DFT results

hybrid DFT (HSE06) run on Sc2As2SeS3Te2, sheet, on the lattice of Sc2Sb2SeS3Te2 finished: calculated band gap Eg = 1.72 eV
WC run on C2TaTi (Pmmn), +0.8% uniaxial strain along [100] finished: calculated band gap Eg = 0.00 eV
DFT (PBE) run on HfN4Nb2V (P2/m), -0.8% biaxial strain in the (100) plane finished: calculated band gap Eg = 0.00 eV
GW (G0W0@PBE) run on GeSi3 (R3m), +2% biaxial strain in the (0001) plane finished: calculated band gap Eg = 0.88 eV
HSE03 run on galena (PbS) (Fm-3m) finished: calculated band gap Eg = 0.80 eV; vs measured: band gap 0.42 eV (300 K)
HSE06@PBE run on Ga3N4Y (P-43m) finished: calculated band gap Eg = 2.55 eV
DFT (PBE) run on Cd3F8Zn (Cmmm) finished: calculated band gap Eg = 3.09 eV
hybrid DFT (HSE06) run on In2NCl (P3m1) (remark: doubtful: the step to a band edge, which was taken from another method's bands, may not hold here) finished: calculated band gap Eg = 0.00 eV
HSE06@PBE run on O4SiSn (Fmmm) finished: calculated band gap Eg = 4.03 eV
DFT (PBEsol) run on NbRu6Ta (P4/mmm), +3.6% shear strain between [001] and [110] finished: calculated band gap Eg = 0.00 eV
DFT-LDA run on LaMg2O2P (I4/mmm) finished: calculated band gap Eg = 0.00 eV
DFT (PBE) run on chalcostibite copper antimony disulfide (Pnma), +1.6% biaxial strain in the (001) plane, other dimensions held finished: calculated band gap Eg = 0.66 eV; vs measured: CuSbS2 (Pnma): optical gap 1.4 eV (taken as an indirect edge, at an unstated temperature, by diffuse reflectance, on a powder)
PBEsol0 run on zirconium titanate (P-4m2) finished: calculated band gap Eg = 4.67 eV; vs measured: ZrTiO4 (alloy, Pbcn): band gap 3.65 eV (diffuse reflectance at room temperature)
GW (G0W0@PBE) run on cubic SrF2 (Fm-3m) finished: calculated band gap Eg = 10.18 eV
HSE06@PBE run on BiNaO2 (C2/c), +1.5% uniaxial strain along [001] finished: calculated band gap Eg = 1.91 eV
DFT-LDA run on AlIn2N4Sc (R3m), +1% biaxial strain in the (0001) plane finished: calculated band gap Eg = 1.42 eV
DFT (r2SCAN) run on In3AlSb4 (Cm), +1% biaxial strain in the (010) plane finished: calculated band gap Eg = 0.29 eV
HSE06@PBE run on CdMgTe4Zn2 (Pm) finished: calculated band gap Eg = 1.92 eV
RPBE run on Cd2IP (R3m) finished: calculated band gap Eg = 0.28 eV
PBE+SOC run on Ag2CuSn (P3m1), at 5 GPa finished: calculated band gap Eg = 0.00 eV
WC run on Mo (I4/mmm) finished: calculated band gap Eg = 0.00 eV; vs measured: Mo (Im-3m): band gap 0 eV (a metal, no gap)
DFT-LDA run on InAl2As3 (P3m1) finished: calculated band gap Eg = 0.00 eV
DFT-LDA run on Ba2ZrSnO6 (P4/mmm), +2.4% biaxial strain in the (001) plane finished: calculated band gap Eg = 2.43 eV; vs measured: unstrained BaZr0.5Sn0.5O3 (alloy, Pm-3m): band gap 4.2 eV (UV-vis diffuse reflectance at room temperature)
hybrid DFT (HSE06) run on HfO6Sr2Zr (I4/m), +1.6% biaxial strain in the (001) plane finished: calculated band gap Eg = 5.40 eV